Simulation summary

Q: What does r²SCAN give for Ag2B2TeS2Se (C2, monoclinic) (+2.4% isotropic strain within the (001) plane) (remark: without LO-TO splitting)?
A: The highest optical phonon frequency at Γ is 635 1/cm.

Task: estimate the GGA-PBEsol result for GeS2 (germanium disulfide) (P3_121, trigonal) (+1.5% isotropic strain within the (0001) plane).
Answer: volume per atom 23.2 Å3/atom
When unstrained GeS2 (I-42d) is measured, the volume is 22.88 Å³/atom (diffraction).

Task: estimate the rVV10 result for In4Se3S (R3m, rhombohedral) ((0001)-plane biaxial strain: +2%, cell clamped out of plane).
Answer: strain-induced change in total energy 5.982 meV/atom and average of the two in-plane principal stresses (tension taken as positive) 1.543 GPa

Q: What does r²SCAN give for LaScCu2 (P4/mmm, tetragonal)?
A: The formation energy from the elements is -0.19 eV per atom.

Task: estimate the r2SCAN+D3(BJ) result for CuZnCl3 (Cmc21) (remark: doubtful).
Answer: direction-averaged hole mass m_h (harmonic mean) 5.677 m_e

Task: estimate the PET-OMat-S (machine-learned potential) result for Cd4HgS3Te2 (R3m, rhombohedral).
Answer: Hill-averaged shear modulus G_H 14.47 GPa, Young's modulus E in the Hill approximation 38.95 GPa, elastic stiffness c11 64.66 GPa, elastic stiffness c12 30.69 GPa, elastic stiffness c13 28.48 GPa and elastic stiffness c33 73.96 GPa

Task: estimate the LDA result for Sc2InN3 (P-3m1, trigonal).
Answer: calculated lowest direct band-gap energy E_dir 2.026 eV

Q: What does GGA-PBEsol give for Hg3Ag (Cmmm) (remark: without LO-TO splitting)?
A: The highest optical phonon frequency at Γ is 128 1/cm.

Q: What does GGA-PBEsol give for LuSc3N4 (P-43m, cubic)?
A: The electron effective mass m* is 0.79 m_e.

Task: estimate the r2SCAN+SOC result for Nb4CN (P-3m1, trigonal).
Answer: volume per atom 13.9 Å3/atom

Task: estimate the HSE06+D3(BJ) result for As4Se5 (P21/m) (remark: without LO-TO splitting).
Answer: highest optical phonon frequency at Γ 270 1/cm

Task: estimate the r²SCAN result for CaScCu2Pb2 (P-3m1, trigonal) (+1.5% isotropic strain within the (0001) plane).
Answer: density of states N(E) averaged over approximately E_F ± 0.2 eV 0.427 states/eV per atom and average of the two in-plane principal stresses (tension taken as positive) 1.303 GPa

Task: estimate the r²SCAN result for BaPdP (P6_3/mmc, hexagonal) (keeping the BaCuP lattice).
Answer: 300 K lattice-scattering resistivity in the basal plane 21.36 micro-ohm cm, λ_ep 0.477 and electron mean free path λ (300 K) 5.564 nm

Task: estimate the GAM result for HfTiTa2Ge2 (I4mm).
Answer: volume per atom 17.7 Å3/atom

Q: What does rev-vdW-DF2 give for orthorhombic NiGe (Pnma) (+3% uniaxial strain along [010])?
A: The density of states N(E) averaged over approximately E_F ± 0.2 eV is 0.325 states/eV per atom and the longitudinal stress in uniaxial tension (+) or compression (−) is 2.457 GPa.

Q: What does GGA-PBEsol give for Ta3WCo2 (Fmm2, orthorhombic) (+1.5% isotropic strain within the (001) plane)?
A: The density of states N(E) averaged over approximately E_F ± 0.2 eV is 0.846 states/eV per atom, the strain-induced change in total energy is 6.966 meV/atom and the average of the two in-plane principal stresses (tension taken as positive) is 5.048 GPa.

Q: What does HSE give for WInO4 (Cmmm, orthorhombic) (+3% isotropic strain within the (001) plane)?
A: The calculated bandgap energy is 0.00 eV.

Task: estimate the r²SCAN result for Sr2ScBiO6 (I4/m).
Answer: calculated lowest direct band-gap energy E_dir 2.588 eV

Q: What does r2SCAN+D3(BJ) give for Cs4Sn4BrCl11 (Pm) (remark: doubtful: it includes the strain energy of another functional's geometry)?
A: The excess enthalpy over a mechanical mixture of Pnma CsSnBr3 and Pnma CsSnCl3 is -0.769 meV/atom.

Task: estimate the GGA-PBEsol result for B20 CoSi (P213) (+1.5% uniaxial strain along [111]).
Answer: strain-induced change in total energy 2.382 meV/atom and longitudinal stress in uniaxial tension (+) or compression (−) 4.749 GPa

Task: estimate the r²SCAN result for Ba3Ca2Bi2O2 (P-4m2, tetragonal) (keeping the Sr3Ca2Bi2O2 lattice).
Answer: mean nearest-neighbour (NN) spacing 2.697 Å and mean Ba-site bond distance (CN = 2) 2.504 Å

Q: What does PBEsol+D3(BJ) give for Al3NP2 (P63mc) (remark: doubtful: it includes the strain energy of another functional's geometry)?
A: The formation energy from the elements is -0.56 eV per atom.

Task: estimate the GGA-PBEsol result for BaNi2Sn2O7 (I4/mmm, tetragonal) (remark: not the ground state).
Answer: bulk modulus B_0 156 GPa

Task: estimate the HSE result for K2MgCdBi2 (P-4m2, tetragonal).
Answer: calculated bandgap energy 0.49 eV